formula; space group; case; method; remark; result; experiment
MoPt2Si2Ge; -; (010) film, about 9 Å thick (on the ordered crystal's own axes), with Sn for the outermost Si; optB88-vdW; -; E_vac − EF 4.48 eV; -
Ti2Si; I4/mcm; (100) surface, 12.2 Å film; HSE12s; -; theoretical VBM–CBM gap 0.00 eV; -
o-silicon diphosphide; #62; -; rev-vdW-DF2; -; "theoretical max. energy gap near EF 1.280 eV; theoretical energy separation between the highest filled and lowest empty states 1.280 eV"; optical gap = 2.06 eV (5.5 K, A-exciton photoluminescence)
LiNaO4Se; #82; -; HSEsol; -; theoretical VBM–CBM gap 6.10 eV; -
BInNP(010) slab; #8; 4.5 Å film; r²SCAN; -; EA 4.26 eV; -
CaRh8Sr3; #8; neutral rhodium vacancy (site 2 of 4), 36-atom cell, from the pure elements; PET-OMat-S (machine-learned potential); -; formation enthalpy 0.94 eV; -
Cl2Rb(100) slab; #139; 6.7 Å film; HSE; -; theoretical VBM–CBM gap 3.07 eV; -
AgCu19; #2; nickel-for-copper substitution (site 9 of 10), 1 in 38; GGA-PBEsol; -; DOS within ~0.4 eV of EF 0.316 states/eV per atom; -
InSn2Te3(11-20) slab; #164; 4.4 Å film; MS1; -; DOS within ~0.2 eV of EF 0.390 states/eV per atom; -
C5Nb4; #87; -; GGA-PBEsol; -; formation energy from the elements -0.07 eV atom⁻¹; -
CaCuMg5Zn; #44; -; LDA; -; cell volume per atom 20.8 Å^3/atom; -
Bi5S7SbTe2; #8; -; MACE-MPA-0+D3(BJ) (machine-learned potential); -; formation energy from the elements -0.41 eV atom⁻¹; -
Se8TeO3; C2; -; rev-vdW-DF2; doubtful: the cell and its end members may not have kept one structure; formation energy referenced to the C2 phases of Se2Te and Se2O 63.82 meV per atom; -
orthorhombic copper germanium selenide; -; bismuth-for-selenium substitution (next to 3 Cu and 1 Ge), 1 in 15; GGA-PBEsol; doubtful: it relaxed to a cell whose proportions differ from the given one's by over 8%; DOS within ~0.4 eV of EF 0.267 states/eV per atom; -
Al8C3N4; #166; magnesium-for-aluminum substitution (next to 3 C), 1 in 24; GGA-PBEsol; -; substitution energy 2.90 eV; -
Mo3NbW2(010) slab; #65; 14.2 Å film; GGA-PBEsol; -; DOS within ~0.2 eV of EF 0.978 states/eV per atom; -
SrMgAlSn2; I-4m2; Sb substituting for Sn, 1 in 10; HSE; -; substitution energy -0.46 eV; -
Ge2La3PdPt; #15; -; HSE; -; "DOS within ~0.4 eV of EF 0.584 states/eV per atom; formation energy referenced to the Immm phases of La3Pd2Ge2 and La3Pt2Ge2 3.512 meV per atom"; -
HfNi2Si2; #139; -; r2SCAN+rVV10+SOC; -; DOS within ~0.4 eV of EF 0.539 states/eV per atom; -
Al8Ni3; #12; -; GGA-PBEsol; -; DOS within ~0.4 eV of EF 0.486 states/eV per atom; -
As2BaRuTa; #119; silicon-for-arsenic substitution, 1 in 10; MS0; doubtful: it includes the strain energy of another functional's geometry; substitution energy 0.99 eV; -
Ag2S6TeV3; #189; -; HSE12; -; DOS within ~0.4 eV of EF 0.292 states/eV per atom; -
AgLiO4S(100) slab; #82; 7.6 Å film; WC; -; EA 3.64 eV; -
HfSe10Zr4; #12; atomically thin sheet, 1 layer; optB88-vdW; doubtful: it includes the strain energy of another functional's geometry; formation energy from the elements -1.32 eV atom⁻¹; -
Al2Ga2RuSc3Zn; #38; -; HSE; -; "longitudinal wave speed cL in a polycrystal 5.729 km s⁻¹; aggregate shear-wave velocity VS 3.180 km s⁻¹; Debye temperature from elastic constants 405.2 K"; -
antiperovskite OSnSr3; #221; silicon-for-tin substitution, 1 in 7; GGA-PBEsol; -; substitution energy 1.10 eV; -
Ge5SiC; Imm2; -; GGA-PBEsol; -; formation energy from the elements 0.31 eV atom⁻¹; -
BaIr; P63/mmc; -; HSEsol; doubtful; DOS within ~0.4 eV of EF 0.403 states/eV per atom; -
CuHf4Zn3; #123; -; PET-OMAD-S (machine-learned potential); -; wavenumber of the lowest-lying optical phonon at the Brillouin zone centre (negative if imaginary) 56.69 cm-1; -
pyrite-type PtP2; Pa-3; As substituting for P, 1 in 32; r²SCAN; -; substitution energy 0.45 eV; -
Zr3Zn4In2; C2/m; (110) surface, 7.9 Å film; HSE; doubtful: it includes the strain energy of another functional's geometry; surface energy σ 1.72 J/m^2; -
O5Ti4; #87; -; r2SCAN+SOC; -; DOS within ~0.4 eV of EF 0.493 states/eV per atom; -